Compound; Space group; System; Functional; Result; measured
ordered W₀.₅Mo₀.₅S₂; -; 2D sheet, under an in-plane biaxial strain of +4%; HSE06@PBE; calculated minimum direct band gap 1.847 eV; -
Fe-Pd compound FePd; #166; -; revPBE; "density of states N(E) averaged over approximately EF ± 0.2 eV 0.905 states/eV per atom; average electron speed at the Fermi level 3.731 10⁵ m/s; near-EF spin polarization -68.85 %; maximum site-projected spin moment 2.985 μ_B"; FePd (P4/mmm): ordered moment = 3.01 μB (powder, for Fe, neutron diffraction at room temperature)
ZrGeTe; #129; -; LDA; bulk elastic modulus 99 GPa; -
TiBiSc₂O₆ (titanium bismuth scandium oxide); #155; at 2 GPa; AM05+U; net magnetic moment μ 0.08 μB per atom; -
ordered Nb₀.₅Ta₀.₅W; #35; -; PET-OMat-S (machine-learned potential); volume 17.1 Å³ per atom; -
ordered Mo₀.₅W₀.₅Te₂; #187; -; PBE; calculated minimum direct band gap 0.916 eV; -
CsLiCrO₄ (cesium lithium chromium oxide); #216; -; AM05; bulk elastic modulus 35 GPa; -
GaAlBi2; P3m1; -; LDA; enthalpy of formation 0.06 eV/atom; -